Computed values

compound, space group, theory, remark, mean atomic volume [Å³/atom], experiment
Sc2Te3, No. 167, PET-OMat-S (machine-learned potential), -, 30.7, "Sc2Te3 (Fddd): volume = 29.41 Å³/atom (298 K, diffraction)"
RhCu5, R32, DFT (PBEsol), -, 11.8, -
Ag2Cu5, No. 166, r2SCAN+D3(BJ)-ATM, -, 13.2, -
CoPd2PtSe6, R-3, DFT (PBEsol), -, 18.6, -
orthorhombic SiSe2, -, PET-OMat-S+D3(BJ) (machine-learned potential), -, 27.1, volume = 28.28 Å³/atom (diffraction)
ordered Na0.5Li0.5RuO3, No. 5, MACE-MPA-0 (machine-learned potential), doubtful: it relaxed to a cell whose proportions differ from the given one's by over 8%, 12.9, -
SnAsTe3, P21/m, SevenNet-l3i5 (machine-learned potential), doubtful: it relaxed to a cell whose proportions differ from the given one's by over 8%, 33.3, -
LiMn3Pt4Sn4, No. 215, SevenNet-l3i5 (machine-learned potential), -, 20.1, -
CoIn8, P-62m, DFT (r2SCAN), -, 23.4, -
ordered Hg0.5Zn0.5S0.25Te0.75, No. 1, N12, -, 29.3, -
KMgSbBr2Cl4, No. 5, hybrid DFT (HSE06), -, 32.0, -
CsCuCdSe2, Cmme, DFT (PBEsol), -, 28.5, -